compound; symmetry; functional; remark; result; experiment
Mo2FeKO8; P-3m1; r2SCAN+U; the magnetic order is undecided; "maximum on-site magnetic moment 4.05 μ_B; volume magnetization μ0M 0.29 T"; -
ZnThSnBr8; I-4; optB86b-vdW; -; formation energy -1.21 eV atom⁻¹; -
SeO2; Cmce; r2SCAN; -; "mass density 3.57 g cm⁻³; energy relative to competing phases 23 meV/atom; energy of cohesion 3.42 eV atom⁻¹"; SeO2 (downeyite, P42/mbc): density = 4.161 g/cm³ (X-ray)
Pu3K2O10; I4/mmm; r2SCAN; -; "mass density 7.14 g cm⁻³; energy relative to competing phases 175 meV/atom; energy of cohesion 5.13 eV atom⁻¹; DOS(EF) 0.24 per eV per atom"; -
CuZn(OH)4; P1; r2SCAN+rVV10; -; magnetization M 0.00 μB/atom; -
Bi2Mg2Ca; P-3m1; r2SCANh; -; magnetization M 0.00 μB/atom; -
Bi5Y3Se12; R3m; r2SCAN+rVV10; -; magnetization M 0.00 μB/atom; -
CoNbTe2; P21/c; r2SCAN+rVV10; -; V/N 22.8 Å3/atom; volume = 22.37 Å³/atom (298 K, diffraction)